compound & symmetry & case & functional & result & measured \\
\hline
trigonal Na$_{2}$H$_{6}$PtO$_{6}$ & P$\bar{3}$, trigonal & - & r2SCAN+D3(BJ) & lattice constant a 5.758 Å; lattice constant c 4.544 Å & a = 5.831, c = 4.755 Å (diffraction) \\
tetragonal ordered Mg$_{0.2}$Zn$_{0.8}$Se & I$\bar{4}$, tetragonal & - & HSE06 hybrid DFT & lattice constant a 9.092 Å; lattice constant c 5.755 Å & - \\
tetragonal U$_{2}$BiN$_{2}$ & I4/mmm, tetragonal & - & DFT (PBEsol) & lattice constant a 3.853 Å; lattice constant c 12.32 Å; density 12.95 g/cm³; mean distance to the nearest neighbour 2.456 Å; shortest distance between two atoms 2.231 Å & a = 3.929, c = 12.548 Å (diffraction) \\
monoclinic TiSi$_{2}$C$_{3}$ & Cm, monoclinic & - & HSE06 hybrid DFT & lattice constant a 16.61 Å; lattice constant b 3.164 Å; lattice constant c 5.075 Å & - \\
monoclinic ordered Mg$_{0.25}$Cd$_{0.25}$Zn$_{0.5}$Te & Pm, monoclinic & - & r2SCAN meta-GGA & lattice constant a 7.367 Å; lattice constant b 4.452 Å; lattice constant c 7.683 Å & - \\
orthorhombic Cd$_{2}$ZnSe$_{3}$ & Imm2, orthorhombic & - & HSE06 hybrid DFT & lattice constant a 4.224 Å; lattice constant b 12.71 Å; lattice constant c 6.014 Å; density 5.422 g/cm³; mean distance to the nearest neighbour 2.534 Å; shortest distance between two atoms 2.468 Å & - \\
trigonal NbSn$_{4}$S$_{6}$Se$_{4}$ & P3m1, trigonal & - & r2SCAN+D3(BJ) & lattice constant a 3.668 Å; lattice constant c 30.24 Å & - \\
monoclinic Ca$_{2}$ScBiO$_{6}$ & P2$_{1}$/c, monoclinic & Sn substituting for Bi (SnBi), 1 in 4 & r2SCAN meta-GGA & lattice constant a 5.562 Å; lattice constant b 5.756 Å; lattice constant c 9.704 Å; mean distance from the doped site to its 6 nearest neighbours 2.065 Å; change in volume per atom -0.593 % & - \\
triclinic ordered In$_{0.75}$Ga$_{0.25}$Se & P$\bar{1}$, triclinic & Si substituting for In (SiIn) (site 3 of 3), 1 in 12 & rVV10 & lattice constant a 4.024 Å; lattice constant b 7.036 Å; lattice constant c 17.02 Å; mean distance from the doped site to its 4 nearest neighbours 2.429 Å; change in volume per atom -1.060 % & - \\
orthorhombic CaPdIn$_{2}$ & Cmcm, orthorhombic & - & r2SCAN meta-GGA & lattice constant a 4.476 Å; lattice constant b 10.42 Å; lattice constant c 7.800 Å; density 6.870 g/cm³; mean distance to the nearest neighbour 2.810 Å; shortest distance between two atoms 2.767 Å & a = 4.444, b = 10.38, c = 7.813 Å (single crystal, single-crystal X-ray diffraction, on the paper's own axes) \\
trigonal ordered In$_{0.875}$Ga$_{0.125}$Te$_{0.375}$Se$_{0.625}$ & P3m1, trigonal & - & r2SCAN+D3(BJ) & lattice constant a 4.103 Å; lattice constant c 34.38 Å & - \\
rock-salt HfN & Fm-3m & - & r2SCAN meta-GGA & lattice constant a 4.525 Å & a = 4.525 Å (rock-salt) \\
monoclinic ZrSn$_{2}$S$_{5}$Se & Cm, monoclinic & - & r2SCAN+D3(BJ) & lattice constant a 13.62 Å; lattice constant b 3.680 Å; lattice constant c 8.820 Å & - \\
Mg2ZrIr3 & Cmmm & - & r2SCAN meta-GGA & lattice constant a 4.485 Å; lattice constant b 13.43 Å; lattice constant c 6.272 Å; density 12.59 g/cm³; mean distance to the nearest neighbour 2.709 Å; shortest distance between two atoms 2.703 Å & - \\
AlB2-type titanium diboride & P6/mmm, hexagonal & Nb substituting for Ti (NbTi), 12.5% Nb & r2SCAN meta-GGA & lattice constant a 3.035 Å; lattice constant c 3.235 Å; mean distance from the doped site to its 12 nearest neighbours 2.404 Å; change in volume per atom 1.081 % & - \\
hexagonal CoWP$_{2}$ & P6$_{3}$/mmc, hexagonal & - & r2SCAN meta-GGA & lattice constant a 3.291 Å; lattice constant c 11.15 Å; density 9.677 g/cm³; mean distance to the nearest neighbour 2.307 Å; shortest distance between two atoms 2.254 Å & - \\